DFT results

1. ordered Mg0.75Zn0.25O (P4/mmm), -0.8% biaxial strain parallel to (001): PBEsol bulk elastic modulus 172 GPa
2. YB2C2 (P4/mbm): PBEsol bulk elastic modulus 186 GPa; vs measured: bulk modulus 116 GPa (polycrystal)
3. CuIr (P4/mmm): r²SCAN bulk elastic modulus 250 GPa
4. InBN2 (P-4m2): LDA bulk elastic modulus 233 GPa
5. beta-cristobalite silica (I-42d): PBEsol bulk elastic modulus 22 GPa; vs measured: SiO2 (rutile type, P42/mnm): bulk modulus 313 GPa (single crystal, single-crystal XRD compression)
6. IrNi (P-3m1): PET-OMat-S (machine-learned potential) bulk elastic modulus 257 GPa
7. PbFCl-type SrFCl: PET-OMAD-S (machine-learned potential) bulk elastic modulus 53 GPa; vs measured: bulk modulus 61 GPa
8. TiAgCuAl (P4mm): EAM (force field) bulk elastic modulus 102 GPa
9. HfBe (Cmmm): PET-OMAD-S (machine-learned potential) bulk elastic modulus 128 GPa
10. WTiN (Pmn21): r²SCAN bulk elastic modulus 286 GPa
11. HfMoCP (P3m1): PET-OMAD-S (machine-learned potential) bulk elastic modulus 212 GPa
12. HfTiC2 (I41/amd): r²SCAN bulk elastic modulus 249 GPa
13. B2 IrAl (Pm-3m): PBE bulk elastic modulus 230 GPa
14. ordered Ta0.5Nb0.5N (P4/mmm): PBEsol bulk elastic modulus 346 GPa
15. YTaSe4 (P2/c): PBEsol bulk elastic modulus 67 GPa
16. ordered PtTe0.25S0.75 (I-42m): PBEsol bulk elastic modulus 128 GPa